DFT results

We ran LDA on a nanosheet of romarchite (SnO) (1 ML) (remark: doubtful: it includes the strain energy of another functional's geometry) and found that its ΔEf is -1.28 eV per atom.
When a nanosheet of Mn₄Se₃Te in Amm2 (1 ML) is calculated with PBE+D3(BJ), the D(E) averaged from about 0.2 eV below to about 0.2 eV above EF is 0.510 states/eV per atom, the spin polarization P close to the Fermi level is 44.22 % and the maximum site-projected spin moment is 1.567 μ_B.
When the (11-20) surface of hexagonal diamond Si in P63/mmc (3.8 Å film, hydrogen-capped) is calculated with r2SCAN, the ionization energy is 5.82 eV.
We ran PBEsol on a substitutional Al impurity at the Ge site (site 2 of 4) in Ge₄Si₃C in R3m (1 out of 16) and found that its lattice parameter a is 3.763 Å, its c lattice constant is 37.39 Å, its average nearest-neighbor distance at the 4-coordinate dopant site is 2.373 Å and its per-atom volume change ΔV/V0 is 0.239 %.
When a (110) surface slab of Ru₂NbTi (approximately 9 Å thick, with Co on the outermost Ru sites) is calculated with PBE, the calculated band gap is 0.00 eV.
We ran HSE06@PBE on the (100) ZnMgF₄ surface in Cmmm (film thickness 6.5 Å) and found that its calculated smallest valence-to-conduction band gap at the same k-point is 7.222 eV.
We ran PBE on a substitutional Hg impurity at the Al site (site 2 of 2) in D022 Al₃Zr (1 out of 27) and found that its D(E) averaged from about 0.4 eV below to about 0.4 eV above EF is 0.397 states/eV per atom.
When a substitutional Fe impurity at the Mo site in a sheet of MoS₂ (dopant: Fe, 25%) is calculated with PW91, the EA is 5.02 eV.
When AgMg₂Sr in P4/mmm is calculated with AM05, the D(E) averaged from about 0.4 eV below to about 0.4 eV above EF is 0.577 states/eV per atom.
We ran PBE on Pd₂ZnMn in Pmmm and found that its lattice parameter a is 2.947 Å, its b-axis lattice constant is 3.435 Å, its c lattice constant is 5.815 Å, its theoretical density is 9.397 g/cm3, its mean NN distance is 2.685 Å and its shortest interatomic contact is 2.680 Å.
We ran PBE+D3(BJ) on a substitutional Cl impurity at the S site (site 1 of 4) in MoWS₄ in P3̄m1 (dopant: Cl, 12.5%) and found that its lattice parameter a is 3.140 Å, its c lattice constant is 24.57 Å, its average nearest-neighbor distance at the 3-coordinate dopant site is 2.575 Å and its per-atom volume change ΔV/V0 is 0.876 %.
We ran PET-MAD-S 1.6 (machine-learned potential) on a neutral N interstitial in WRh3 in P63/mmc (under +1% of biaxial strain in the (0001) plane, 24-atom cell, Rh-rich) and found that its E_f is 1.46 eV.
When the (101̄0) GeHfO₄ surface in P6₃mc (film thickness 5.2 Å) is calculated with PBE, the EA is 4.65 eV.
Measurements on undoped SiC (4H, P63mc) find a band gap of 3.26 eV (below 5 K). We ran PBEsol on a substitutional B impurity at the C site (site 2 of 2) in 4H-SiC (1 out of 16) and found that its calculated largest gap near EF is 1.427 eV and its calculated HOMO-LUMO gap is 0.000 eV.
We ran HSE06 on a substitutional Ga impurity at the W site in a sheet of WSe₂ (1 out of 12) (remark: doubtful: the run may have ended in a false, metastable or unconverged electronic or spin state) and found that its calculated largest gap near EF is 0.679 eV, its calculated HOMO-LUMO gap is 0.453 eV, its total spin magnetic moment of the cell is 1 μ_B and its maximum site-projected spin moment is 0.120 μ_B.
We ran PBE on the (100) surface of GeSc2Te4 in I-4m2 (11.7 Å film) and found that its EA is 4.29 eV.
We ran PBEsol on a nanosheet of Ge₃H (Cl-terminated in place of the outermost H) and found that its ionization energy is 5.86 eV.
We ran PBE+D3(BJ) on a nanosheet of 4H-SnSe₂ (3 ML) and found that its mean NN distance is 2.726 Å, its height difference Δz between the highest and lowest atoms is 15.27 Å and its average layer spacing d_avg is 6.037 Å.
When a neutral Rb vacancy in Cs2Rb in Fmmm (27-atom cell, Rb-rich) is calculated with PET-MAD-S 1.6 (machine-learned potential) (remark: doubtful: it relaxed to a cell whose proportions differ from the given one's by over 8%), the E_f is 0.19 eV.
When the neutral Al vacancy in wurtzite AlP in P6₃mc (48-atom supercell) is calculated with r²SCAN+D3(BJ)-ATM (remark: doubtful), the total spin magnetic moment of the cell is 3 μ_B.
When the neutral In vacancy (site 2 of 2) in InScN₂ in P2/m (24-atom simulation cell, with respect to the elemental phases) is calculated with PBE (remark: doubtful: it includes the strain energy of another functional's geometry), the E_f is 4.27 eV.
Measurements on undoped Cd2CaP2 (P-3m1) find a band gap of 1.58 eV (powder, photoluminescence). We ran revTPSS on a substitutional C impurity at the P site in Cd₂CaP₂ in P3̄m1 (1 out of 12) and found that its calculated largest gap near EF is 0.822 eV and its calculated HOMO-LUMO gap is 0.000 eV.
We ran LAK on the (100) surface of AlB2N3 in I-4m2 (8.1 Å film) and found that its ionization energy is 5.61 eV.
We ran LDA on Ga₂Ag₂SeS₃ in C2 and found that its calculated band gap is 0.64 eV.